At the HSE06 level, Sr₂Au₃Ge (space group R3̄m) ((0001) in-plane biaxial strain of +0.75%) shows a computed Eg of 0.00 eV. According to LDA, Al₂PN (space group P4/mmm) has a computed Eg of 0.00 eV. According to HSE06, CdB₂TiO₆ (space group R3̄) has a computed Eg of 4.51 eV. According to DD-RSH-CAM, Ag₂CdSiTe₄ (space group I4̄2m) has a computed Eg of 1.17 eV. According to PBEsol, Ga₅N₂P₂As (space group R3m) (at the lattice parameters of Al₅N₂P₂As) has a computed Eg of 0.00 eV. According to HSEsol, Mg3ZnO4 (space group C2/m) (-1.5% biaxial strain in the (100) plane) has a computed Eg of 5.21 eV. According to DD-r2SCANH, 3R beta-CuCNS (space group R3m) has a computed Eg of 3.93 eV. As measured, it has a band gap of 3.6 eV (beta, hexagonal (rhombohedral), powder, UV-visible absorption). At the LDA level, Hg₂Zn₃Se₄Te (space group R3m) ((0001) in-plane biaxial strain of +0.5%) shows a computed Eg of 0.00 eV. At the BLYP level, ordered In₀.₅Ga₀.₅Bi (space group P4̄m2) shows a computed Eg of 0.00 eV. At the vdW-DF-C09 level, L12 Pd₃Sn (space group Pm3̄m) shows a computed Eg of 0.00 eV. According to HISS, Pb₅S₂Se₂Te (space group R3m) has a computed Eg of 0.94 eV. According to HSE06@PBE, ordered Cs₀.₇₅Li₀.₂₅Br (space group Pm3̄m) has a computed Eg of 4.56 eV.